DFT results

Within HSE, Cs$_{2}$Ba$_{3}$(P$_{2}$O$_{7}$)$_{2}$ (space group P2$_{1}$2$_{1}$2$_{1}$) is found to have a calculated smallest direct band-gap energy E$_{g}$,dir of 6.50 eV. tellurium tetraiodide (space group I4$_{1}$/amd) was studied in BEEF-vdW, where its a-axis lattice constant equals 17.967 Å and its c equals 12.519 Å. In the lab, it shows a = 16.12, c = 11.2 Å (tetragonal, X-ray diffraction). cubic lead fluoride was studied in PBE0, where its isotropic shear modulus equals 25.1 GPa, its E$_{iso}$ equals 67.4 GPa, its Poisson's ratio (polycrystalline average) equals 0.344, its elastic constant C$_{11}$ equals 110 GPa, its elastic constant C$_{12}$ equals 52.9 GPa and its elastic constant C$_{13}$ equals 52.9 GPa. Measurements on PbF2 (Fm-3m) find a shear modulus of 22.97 GPa (fluorite, 300 K, Hill average of single-crystal elastic constants, ultrasonic pulse), a Young's modulus of 60.6 GPa (β), a Poisson's ratio of 0.33 (β), a C11 of 88.8 GPa (fluorite, single crystal) and a C12 of 47.2 GPa (fluorite, single crystal). monoclinic CaSi$_{2}$O$_{5}$ was studied in vdW-DF-cx, where its elastic constant C$_{33}$ equals 357 GPa, its elastic constant C$_{44}$ equals 21.1 GPa and its elastic constant C$_{66}$ equals 88.7 GPa. Within HSE06+D3, strontium gallate (space group P2$_{1}$/c) is found to have a static k value of 9.5. Experimentally, it has a static permittivity of 9.2 (ceramic, microwave frequency, sintered at 1275 C). Within optB86b-vdW, hexagonal CrH (space group P63/mmc) is found to have a B$_{0}$ of 258 GPa. Experimentally, it has a bulk modulus of 248 GPa (298 K, DAC XRD compression). Within r2SCAN+D4, YIG garnet is found to have an elastic constant C$_{33}$ of 271 GPa, an elastic constant C$_{44}$ of 75.0 GPa and an elastic constant C$_{66}$ of 75.0 GPa. As measured, it has a C44 of 76.4 GPa (garnet, single crystal, 298 K, adiabatic). Within vdW-DF-cx, scacchite (MnCl2) (space group R-3m) is found to have a formation enthalpy of -1.21 eV/atom. When it is measured, the formation enthalpy is -481.3 kJ/mol (hexagonal). MnV$_{2}$O$_{4}$ (manganese vanadium oxide) (space group Fd$\bar{3}$m) was studied in RPBE, where its spin magnetic moment of Mn equals 3.80 μ_B and its spin magnetic moment of V equals 1.43 μ_B. Experimentally, it has an ordered moment of 4.2 μB (for Mn, roughly, at 5 K, by neutron diffraction, on a powder) and an ordered moment of 1.3 μB (for V, roughly, at 5 K, by neutron diffraction, on a powder). Within PBE0, paraelectric antimony sulfoiodide (space group Pnma) is found to have a formation enthalpy of -0.34 eV/atom. In experiments on SbSI (phase not stated), the formation enthalpy is -0.367 eV/atom (vapour pressure measurement). Within QSGW with the vertex, trigonal tellurium (on the r2SCAN+rVV10 structure) is found to have a calculated smallest direct band-gap energy E$_{g}$,dir of 0.59 eV. Experimentally, Te (P3121) has a band gap of 0.34 eV (300 K). Within vdW-DF2, orthorhombic lithium borohydride is found to have a formation enthalpy of -0.44 eV/atom. Experimentally, LiBH4 (Pnma) has a formation enthalpy of -45 kcal/mol (298 K). defect chalcopyrite zinc gallium selenide was studied in HSEsol, where its calculated smallest direct band-gap energy E$_{g}$,dir equals 2.51 eV. Experiment gives it a band gap of 2.47 eV (powder, 295 K, diffuse reflectance). dicobalt boride (space group I4/mcm) was studied in revPBE, where its formation enthalpy equals -0.23 eV/atom. B1 strontium oxide was studied in B3LYP, where its long-wavelength transverse optical (TO) phonon frequency equals 201 cm⁻¹. Measurements on it find a zone-centre TO phonon of 231 cm⁻¹. vacancy-ordered double perovskite rubidium hexabromotellurate (space group Fm$\bar{3}$m) was studied in revPBE, where its a-axis lattice constant equals 11.580 Å. In the lab, Rb2TeBr6 (Fm-3m) shows a = 10.774 Å (synchrotron powder X-ray diffraction).